Calculated properties

Fe6GaTl (space group P4/mmm), +1.5% biaxial strain in the (001) plane; DFT-PBEsol; strain normal to the (001) plane -2.254 %
PbPdPt2O6 (space group Cmmm); MACE-MPA-0 (machine-learned potential); volume 12.9 Å³/atom
cadmium pyroniobate (space group C2/m); DFT-HSE06; theoretical band gap 4.90 eV
In₃Ga₂Sb₅ (space group I4̄m2); MACE-MPA-0 (machine-learned potential); volume 33.5 Å³/atom
Fe₂PbSi (space group P4/mmm); WC (remark: doubtful: it includes the strain energy of another functional's geometry); formation energy 0.17 eV/atom
Co₇Fe (space group Imm2); MACE-MPA-0 (machine-learned potential); volume 11.0 Å³/atom
SrAg₂GeS₃Se (space group P2₁); PBEsol+D3; mean electron effective mass 0.22 m_e
C₉H₃Br₂NO₂S (space group C2/c); rVV10; mean electron effective mass 6.12 m_e
HfNb₂P (space group Cmcm), (001) plane strained biaxially by +1.5%; PET-OMat-S (machine-learned potential); volume 17.9 Å³/atom
SnTiO₃ (space group I4/m); DFT-PBEsol; theoretical band gap 1.07 eV; vs lab value: SnTiO3 (R-3): band gap = 1.82 eV (powder, diffuse reflectance)
HfCo₂Ni₂Al₃ (space group P4̄m2), using the HfCo₂Ni₂Ga₃ cell parameters; DFT-r2SCAN; mean distance to the nearest neighbour 2.513 Å; mean distance from the Al site to its first shell of neighbours 2.608 Å
Ca₂Ti₂SnO₈ (space group C2/m), +1.5% axial strain in the [001] direction; r²SCAN+D3(BJ)-ATM; volume 12.8 Å³/atom